- hexagonal tin molybdenum sulfide SnMoS4 [P-6m2]: PBE+D3(BJ) lattice constant a 3.367 Å, lattice constant c 11.88 Å, density 4.881 g/cm³, mean distance to the nearest neighbour 2.500 Å, shortest distance from Mo to its first shell of neighbours 2.455 Å, longest distance from Mo to its first shell of neighbours 2.455 Å
- monoclinic lithium vanadium oxide LiV2O4 [P2/m]: DFT (PBE) density 3.965 g/cm³, mean distance to the nearest neighbour 1.995 Å, lattice constant a 4.989 Å, lattice constant b 2.900 Å, lattice constant c 5.288 Å, β of the conventional cell 108.9 °
- hexagonal sodium cadmium carbide NaCdC12 [P6/mmm]: DFT (PBE) (remark: doubtful: it relaxed to a cell whose proportions differ from the given one's by over 8%) density of states within about 0.4 eV of the Fermi level 0.154 states/eV per atom
- orthorhombic ordered TiSi0.5Sn0.5 [Pmmm]: DFT (PBEsol) volume 16.6 Å³/atom
- L12-ordered Fe3Pt: MACE-MPA-0 (machine-learned potential) volume 13.1 Å³/atom; vs measured: volume 12.97 Å³/atom (diffraction)
- SnSi3 [P-4m2]: RPBE theoretical smallest direct gap 0.570 eV
- tetragonal zinc oxide ZnO [P42/mmc]: AM05 (remark: doubtful) density of states within about 0.4 eV of the Fermi level 0.044 states/eV per atom
- trigonal hafnium zirconium vanadium selenide Hf2ZrVSe8 [P-3m1], (0001)-plane biaxial strain: +1%: PBE+D3(BJ) density of states within about 0.4 eV of the Fermi level 0.324 states/eV per atom, spin polarisation near the Fermi level 55.81 %, largest spin moment on one atom 1.273 μB, energy relative to the unstrained cell 1.718 meV/atom, mean in-plane stress, positive in tension 1.177 GPa
- β-Y2Si2O7, (100)-plane biaxial strain: -0.75%: GLLB-SC theoretical band gap 8.89 eV
- molybdenum sulfide MoS2, freestanding sheet, isotropic in-plane strain of -1.2%: RPBE mean electron effective mass 0.50 m_e
- ordered InTe0.5Se0.5, freestanding sheet: r2SCAN meta-GGA mean electron effective mass 0.19 m_e
- YNbO4 [P-4m2]: DFT (PBEsol) density 6.046 g/cm³, mean distance to the nearest neighbour 2.087 Å, lattice constant a 3.554 Å, lattice constant c 5.346 Å, mean distance from the Y site to its 4 nearest neighbours 2.163 Å; vs measured: YNbO4 (C2/c): density 5.52 g/cm³
- orthorhombic niobium titanium silicide NbTi3Si4 [Pmmm], (001)-plane biaxial strain: -1.2%: DFT (PBEsol) density of states within about 0.2 eV of the Fermi level 0.551 states/eV per atom, energy relative to the unstrained cell 2.123 meV/atom, mean in-plane stress, positive in tension -2.106 GPa
- YSc2Al2Sb5 [R3m]: DFT (PBE) density 5.412 g/cm³, mean distance to the nearest neighbour 2.911 Å, lattice constant a 4.124 Å, lattice constant c 52.60 Å, mean distance from the Sb site to its 6 nearest neighbours 2.959 Å
- rhombohedral Ge7 Si4 Sn3 [R3m], ordered R3m structure with 29% unlike-atom pairs: MACE-MPA-0 (machine-learned potential) shear modulus (Hill average) 27.90 GPa, Young's modulus (Hill average) 73.00 GPa, elastic constant C11 103.8 GPa, elastic constant C12 44.64 GPa, elastic constant C13 40.99 GPa, elastic constant C33 110.8 GPa
- NbO2 [C2/m]: MACE-MPA-0 (machine-learned potential) volume 14.0 Å³/atom; vs measured: NbO2 (I41/a): volume 11.72 Å³/atom (diffraction)